DFT results

compound & space group & expt. & theory & remark & result \\
\hline
perovskite NdMnO3 & - & - & DFT-HSE06 & 4f levels left out & calculated least direct gap 3.12 eV \\
Ag2InBSe4 & I-4 & - & DFT-HSE06 & - & calculated least direct gap 1.64 eV; calculated band gap with spin-orbit coupling 1.51 eV \\
As4S3 & R-3m & - & r²SCAN+rVV10 & - & calculated least direct gap 0.14 eV \\
Ca7Mn(O2)8 & P1 & - & r²SCAN0 & - & calculated least direct gap 6.13 eV; density 3.40 g/cm³; energy above competing phases 139 meV/atom \\
LiN3 & C2/m & - & DFT-HSE06 & - & calculated least direct gap 5.51 eV \\
NaNdFeWO6 & P21 & - & DFT-HSE06 & 4f levels left out & calculated least direct gap 2.44 eV \\
Sr3Ga2O6 & I4/mmm & - & r²SCAN+rVV10 & - & calculated least direct gap 2.55 eV \\
Hg3BeSe4 & I-42m & - & DFT-HSE06 & - & calculated least direct gap 0.80 eV; calculated band gap with spin-orbit coupling 0.67 eV \\
14H-SiC & - & SiC (3C, F-43m): smallest direct gap = 6.0 eV (298 K) & DFT-HSE06 & - & calculated least direct gap 3.90 eV \\
MgCd4Se5 & I-4 & - & DFT-HSE06 & - & calculated least direct gap 1.94 eV \\
Sr7W4O19 & C2/m & - & DFT-HSE06 & - & calculated least direct gap 4.23 eV; calculated band gap with spin-orbit coupling 4.18 eV \\
Cu2GaBSe4 & I-4 & - & DFT-HSE06 & - & calculated least direct gap 2.11 eV; calculated band gap with spin-orbit coupling 2.04 eV \\
ZrSnTe4 & Cmc21 & - & DFT-HSE06 & - & calculated least direct gap 0.59 eV \\
Ba3MoN4 & Pbca & - & DFT-HSE06 & - & calculated least direct gap 2.81 eV; density 5.44 g/cm³; energy above competing phases -62 meV/atom \\
LaZn2PN4 & I-42m & - & DFT-HSE06 & - & calculated least direct gap 3.77 eV; calculated band gap with spin-orbit coupling 3.22 eV; density 6.22 g/cm³; energy above competing phases -63 meV/atom \\
CuZn2GaTe4 & I-42m & - & DFT-r2SCAN & - & calculated least direct gap 1.12 eV \\
ordered Ba0.5Ca0.5Te2 & P4/nbm & - & DFT-HSE06 & - & calculated least direct gap 1.55 eV; calculated band gap with spin-orbit coupling 0.79 eV \\
LiHC2O2 & P-1 & - & DFT-HSE06 & - & calculated least direct gap 4.52 eV \\
defect chalcopyrite ZnAl2Te4 & - & - & DFT-HSE06 & - & calculated least direct gap 2.57 eV; calculated band gap with spin-orbit coupling 2.15 eV \\
Y6RuO12 & R-3 & - & DFT-r2SCAN & - & calculated least direct gap 0.13 eV \\
low clinoenstatite MgSiO3 & - & MgSiO3 (enstatite, Pbca): band gap = 8.8 eV (300 K, normal-incidence specular reflectance) & DFT-HSE06 & - & calculated least direct gap 6.73 eV \\
Y2Te3 & Fddd & - & DFT-HSE06 & - & calculated least direct gap 1.17 eV; calculated band gap with spin-orbit coupling 0.85 eV \\
AgMg2GaS4 & Pmn21 & - & DFT-HSE06 & - & calculated least direct gap 3.42 eV; calculated band gap with spin-orbit coupling 3.41 eV; density 3.30 g/cm³; energy above competing phases 3 meV/atom \\
BaHfN2 & P4/nmm & smallest direct gap = 2.18 eV (298 K, diffuse reflectance) & DFT-HSE06 & - & calculated least direct gap 2.28 eV \\
BaPdF4 & I4/mcm & - & DFT-HSE06 & - & calculated least direct gap 3.79 eV \\
orthorhombic CaHfO3 & Pnma & - & DFT-HSE06 & - & calculated least direct gap 6.17 eV \\
Ba4BiAu7F32 & P1 & - & DFT-HSE06 & - & calculated least direct gap 4.17 eV; calculated band gap with spin-orbit coupling 4.24 eV \\
LiSc(SeO4)2 & I-4 & - & DFT-HSE06 & - & calculated least direct gap 5.42 eV \\
Ti2SnO6 & P42/mnm & - & DFT-HSE06 & - & calculated least direct gap 3.27 eV; calculated band gap with spin-orbit coupling 3.27 eV \\
Bi2Sn2S5 & P-3m1 & - & DFT-HSE06 & - & calculated least direct gap 0.80 eV \\
pyrochlore Y2Cr2O7 & - & - & DFT-HSE06 & - & calculated least direct gap 2.27 eV \\
In4Se3 & Pnnm & band gap = 0.65 eV, band gap = 0.65 eV & DFT-HSE06 & - & calculated least direct gap 0.61 eV; calculated band gap with spin-orbit coupling 0.59 eV \\